Calculated properties

compound, symmetry, functional, mean atomic volume [Å^3/atom], experiment
InB₃N₂P₂, #11, PBE+D3(BJ), 13.5, -
BiSbSeTe₂, #8, GGA-PBEsol, 30.7, -
B1 rubidium fluoride, -, GGA-PBEsol, 21.9, volume 22.43 Å³/atom (diffraction)
hexagonal diamond tin, -, PET-OMAD-S (machine-learned potential), 34.8, "Sn (I41/amd): volume 27.06 Å³/atom (298 K, diffraction)"